Calculated properties

Calculations on MgMn2Ga2 in P4/mbm with r2SCAN meta-GGA yield a μ_Mg of -0.12 μB, a μ_Mn of 3.51 μB and a μ_Ga of -0.11 μB.

With r2SCAN+U, we obtain for CrK2RbF6 in P21/c, No. 14 a μ_Cr of 2.42 μB.

Calculations on Fe4WSc in F-43m, No. 216 with r2SCAN meta-GGA yield a μ_Sc of -0.34 μB, a μ_W of -0.73 μB and a μ_Fe of 2.44 μB.

Calculations on CeKSiS4 in P21/m, No. 11 with r2SCAN+rVV10 yield a μ_Ce of 0.99 μB.

Calculations on AlY6Sb2 in P-62m, No. 189 with r2SCAN+rVV10 yield a μ_Al of -0.08 μB.

With r2SCAN+U, we obtain for FeBaPoO6 in C2, No. 5 a μ_Fe of 3.35 μB.

Calculations on NpIn2Br8 in C2/m, No. 12 with r2SCAN+rVV10 yield a μ_Np of 2.96 μB.

With r2SCAN+U, we obtain for MnZn2SrF8 in I-4, No. 82 a μ_Mn of 4.41 μB.

With r2SCAN meta-GGA, we obtain for Zr4EuS8 in R-3m, No. 166 a μ_Eu of 6.69 μB.

Calculations on U3NaK4O12 in Im-3m, No. 229 with r2SCAN meta-GGA yield a μ_U of 0.03 μB.

With r2SCAN+U, we obtain for Na2CrF4 in P21/c a μ_Cr of 3.09 μB.

Calculations on CrFeF5 in P-1, No. 2 with r2SCAN+U yield a μ_Fe of 3.40 μB.

Calculations on FeNi5Ir6 in Immm with r2SCAN meta-GGA yield a μ_Fe of 3.06 μB.

With r2SCAN+rVV10, we obtain for Eu2Sr2BaCl10 in I4/mmm, No. 139 a μ_Eu of 6.90 μB.

Calculations on FeMn3Li4O8 in R-3m, No. 166 with r2SCAN+U yield a μ_Mn of 3.38 μB and a μ_Fe of -3.93 μB.

Calculations on Ba2NiSbO6 in Fm-3m with r2SCAN+U yield a μ_Ni of 1.52 μB and a μ_O of -0.10 μB.

As measured, CoMnGe (Pnma) has an ordered moment of 3.54 μB (for Mn, 1.2 K, neutron powder diffraction) and an ordered moment of 0.63 μB (for Co, 1.2 K, neutron powder diffraction). Calculations on CoMnGe in Pnma, No. 62 with r2SCAN meta-GGA yield a μ_Mn of 3.53 μB, a μ_Co of 0.73 μB and a μ_Ge of -0.09 μB.

With r2SCAN+U, we obtain for Cu3Ni4ZrO12 in Im-3 a μ_Cu of 0.11 μB, a μ_Ni of 1.22 μB and a μ_O of -0.03 μB.

Calculations on Sc2AuAl3 in R-3m with r2SCAN meta-GGA yield a μ_Sc of 0.16 μB.

With r2SCAN+U, we obtain for Tl2HgNpI6 in R3 a μ_Np of 3.19 μB.

With r2SCAN meta-GGA, we obtain for V4MnRu5 in P4/mmm a μ_Mn of 3.87 μB.

With r2SCAN+U, we obtain for Ni2CaO4 in Cmcm, No. 63 a μ_Ni of 1.14 μB.

With r2SCAN+U+rVV10, we obtain for (NH4)2Co(H2P2O7)2·2H2O in P-1, No. 2 a μ_Co of 2.64 μB.

Calculations on HgAg6F12 in R-3, No. 148 with r2SCAN meta-GGA yield a μ_Ag of 0.40 μB and a μ_Hg of 0.05 μB.

With r2SCAN meta-GGA, we obtain for MnVAs in Pnma, No. 62 a μ_V of -2.06 μB, a μ_Mn of 3.21 μB and a μ_As of 0.03 μB.

With r2SCAN+U, we obtain for AlMnLi4O6 in C2, No. 5 a μ_Mn of 2.52 μB.

With r2SCAN meta-GGA, we obtain for GdSeO4Cl in C2/m, No. 12 a μ_Gd of 6.88 μB.

Calculations on Ir2Ni5Fe2 in C2/m, No. 12 with r2SCAN meta-GGA yield a μ_Fe of 3.10 μB and a μ_Ir of 0.45 μB.

Calculations on MnSr4As4 in P42/nmc, No. 137 with r2SCAN+rVV10 yield a μ_Mn of 3.35 μB and a μ_As of -0.11 μB.

Calculations on Au5ZrMg4 in P4/mmm, No. 123 with r2SCAN meta-GGA yield a μ_Zr of 0.44 μB.

Calculations on C5H5CoN7O2 in P21/c, No. 14 with r2SCAN+rVV10 yield a μ_Co of 2.53 μB.

Calculations on Rb2K3PuO6 in C2/m with r2SCAN+U yield a μ_Pu of 1.30 μB.